r2SCAN run on chalcopyrite copper indium disulfide (space group #122) (remark: doubtful: it includes the strain energy of another functional's geometry) finished: ΔEf = -0.65 eV/atom [experimental value: formation enthalpy -0.574 eV per atom (give or take 0.034, from 902 to 1,110 K, by Knudsen-cell mass spectrometry)]
PBE+D3(BJ) run on CdMg2Cl6 (space group #162) finished: ΔEf = -1.75 eV/atom
PBE+D3(BJ) run on Ag3Mg (space group #139), neutral silver monovacancy (V(Ag)) (site 2 of 2), 32-atom supercell, Ag-rich conditions (remark: doubtful: it includes the strain energy of another functional's geometry) finished: formation enthalpy = 1.15 eV
PBEsol run on Al3Cu4 (11-20) (space group #166), 4.0 Å slab finished: work function = 4.47 eV
PW91 run on ordered KTa0.5Nb0.5O3 (space group #123) finished: theoretical widest band gap in the vicinity of the Fermi level = 1.509 eV, theoretical energy of the lowest unoccupied state relative to the highest occupied state = 1.509 eV [experimental value: KTa0.5Nb0.5O3 (alloy): band gap 3.6 eV]
SCAN run on ordered Hf0.125Ti0.875Si (space group #69), neutral titanium monovacancy (V(Ti)) (site 2 of 4), 32-site supercell, all Δμ = 0 relative to the elemental phases (remark: doubtful: it includes the strain energy of another functional's geometry) finished: formation enthalpy = 1.46 eV
PBE+D3(BJ) run on Mo2WTaSe8 (space group #25), neutral molybdenum monovacancy (V(Mo)) (site 2 of 2), 24-site supercell, all Δμ = 0 relative to the elemental phases finished: formation enthalpy = 5.29 eV
PET-OMat-S (machine-learned potential) run on CdSnPAs (space group R3m) finished: polycrystalline shear modulus in the Voigt-Reuss-Hill approximation = 13.77 GPa, modulus of elasticity (Hill average) = 37.59 GPa, elastic stiffness c11 = 67.09 GPa, elastic stiffness c12 = 45.63 GPa, elastic stiffness c13 = 28.45 GPa, elastic stiffness c33 = 77.98 GPa
PBEsol run on Al2Ni (100) (space group #12), 12.6 Å slab finished: average nearest-neighbor distance = 2.489 angstrom, film thickness (nucleus to nucleus) = 11.01 angstrom, smallest interatomic separation = 2.447 angstrom
PET-OMAD-S (machine-learned potential) run on ordered In0.5Sc0.5N (space group #123), titanium on the scandium site (Ti(Sc)), 1 out of 8 finished: substitutional energy = 0.84 eV
PBE run on corundum-type In2O3 (space group R-3c), (0001) surface, 4.9 Å film finished: surface energy per unit area = 1.06 J/m²
LDA run on SnMoS2Se2 (space group P3m1), neutral S-on-Mo antisite (site 1 of 2), 36-atom cell finished: DOS within ~0.4 eV of EF = 0.307 states/eV per atom
PBEsol run on TiRu2Al (space group P4/mmm), (110) surface, 4.3 Å film (remark: doubtful) finished: DOS within ~0.2 eV of EF = 1.270 states/eV per atom
r2SCAN run on Tl2O, N substituting for O in a sheet, 1 in 12 finished: theoretical widest band gap in the vicinity of the Fermi level = 0.714 eV, theoretical energy of the lowest unoccupied state relative to the highest occupied state = 0.714 eV
SevenNet-0 (machine-learned potential) run on Al5Cu4Ag (space group #8) finished: ΔEf = -0.18 eV/atom
PBE run on orthorhombic nickel monosilicide (space group #62), iron on the nickel site (Fe(Ni)), 25% Fe-doped finished: DOS within ~0.4 eV of EF = 0.316 states/eV per atom, spin polarization ratio near the Fermi energy = 4.33 %, total magnetization of the cell = 0.498 μB, highest spin magnetic moment among all atomic sites = 0.577 μB
HSE06@PBE run on CdSnMoO6 (space group P312), (11-20) surface, 8.0 Å film finished: theoretical direct band gap = 3.501 eV
PBEsol run on ordered In0.4Al0.6P0.2As0.8 (010) (space group #44), 6.2 Å slab finished: CBM depth below vacuum = 5.03 eV
RPBE run on Al2CuAu (100) (space group #11), 6.2 Å slab (remark: doubtful: it includes the strain energy of another functional's geometry) finished: surface energy per unit area = 1.15 J/m²
r²SCAN+SOC run on MoVB4 (space group #47), niobium on the vanadium site (Nb(V)), 1 out of 4 finished: DOS within ~0.4 eV of EF = 0.429 states/eV per atom
PBE run on beta-caesium chloride (110), 22.5 Å slab finished: CBM depth below vacuum = 1.26 eV
PBE run on SnGeSb2Te5 (010) (space group #8), 12.2 Å slab finished: CBM depth below vacuum = 3.96 eV
PBEsol run on InGa2P2As (space group Cm), (010) surface, 6.0 Å film finished: theoretical direct band gap = 0.861 eV
PBEsol run on ZnScInO4 (space group #160), neutral zinc monovacancy (V(Zn)), periodic cell with 28 atoms finished: highest spin magnetic moment among all atomic sites = 0.304 μB